Computed values

ZrTiSi4 (space group F222) was studied in PET-OMat-S (machine-learned potential), where its atomic volume equals 15.5 Å³/atom.
Hg5Se2Te3 (space group C2) ((001) biaxial strain, ε = -1.5%) was studied in Stillinger-Weber (force field), where its atomic volume equals 30.9 Å³/atom.
Within PBEsol, Li2TaNbO6 (space group R3) (-1% uniaxial deformation along [0001]) is found to have an atomic volume of 10.5 Å³/atom.
Within WC, Ge (space group Im-3m) (under 0.5 GPa pressure) is found to have an atomic volume of 18.3 Å³/atom. When Ge (Fd-3m) at ambient pressure is measured, the volume is 22.63 Å³/atom (298 K, diffraction).
zinc-blende SnC (space group F-43m) was studied in r2SCAN, where its atomic volume equals 16.1 Å³/atom.
Ga2CS (space group P3m1) was studied in PET-MAD-S 1.6 (machine-learned potential), where its atomic volume equals 16.0 Å³/atom.
Within PET-OMAD-S (machine-learned potential), Sn3SiC4 (space group P-43m) ((001) biaxial strain, ε = -0.75%) is found to have an atomic volume of 14.2 Å³/atom.
Within PET-OMat-S (machine-learned potential), Fe5Pd4Pt (space group P4/mmm) is found to have an atomic volume of 13.8 Å³/atom.
Ba2TiSnO6 (space group Fm-3m) was studied in PBE, where its atomic volume equals 13.8 Å³/atom.
3R-NbS2 was studied in PBE+D3(BJ), where its atomic volume equals 18.5 Å³/atom.
Within r2SCAN, B2 ZrPd (space group Pm-3m) is found to have an atomic volume of 18.6 Å³/atom.
Within PBE, Nb2Ni12P7 (space group P-6) is found to have an atomic volume of 11.7 Å³/atom.
breithauptite (NiSb) (space group P63/mmc) (starting from the P63/mmc structure) was studied in PBEsol, where its atomic volume equals 16.8 Å³/atom. Experimentally, it has a volume of 17.28 Å³/atom (diffraction).
Within SevenNet-0 (machine-learned potential), Au4Cl3Br (space group P4/mmm) is found to have an atomic volume of 20.2 Å³/atom.
Pb3Ti2SnO9 (space group Cm) (-3% uniaxial deformation along [001]) was studied in BLYP, where its atomic volume equals 15.3 Å³/atom.
Within PET-OMAD-S (machine-learned potential), SnBi2Te4 (space group I-4m2) is found to have an atomic volume of 33.9 Å³/atom.